Calculated properties

BaCu2O4 (Cmmm)
functional: r2SCAN+rVV10
ΔHf: -1.47 eV/atom

3C-gallium phosphide
functional: DFT-r2SCAN
volume per atom: 20.2 A^3/atom
measured: volume = 20.24 Å³/atom (diffraction)

NSCl₃ (P2₁/m)
functional: rev-vdW-DF2
ΔHf: 0.11 eV/atom

Ca₂LuNi₉ (R3̄m)
functional: DFT-r2SCAN
crystal density: 7.78 g/cc
E_compound − E_competing phases: 5 meV/atom
atomisation energy per atom: 4.41 eV/atom
density of states at the Fermi level: 0.62 per eV per atom

SrCo2P2N (I4/mmm)
functional: DFT-r2SCAN
remark: the magnetic order is undecided
max. atomic moment: 0.35 μ_B
saturation magnetization: 0.08 T
absolute DOS spin polarization at EF: 44 %
ferromagnetic stabilization energy relative to the lowest competing magnetic order: 3 meV per magnetic atom

Ac₂SeS₂ (Pnma)
functional: DFT-HSE06
computed lowest direct bandgap: 1.79 eV

ZnBeGe2N4 (P-4m2)
functional: r2SCANh
ΔHf: -0.53 eV/atom

EuIr₂Si₂ (P4/nmm)
functional: DFT-r2SCAN
bulk modulus B0: 166 GPa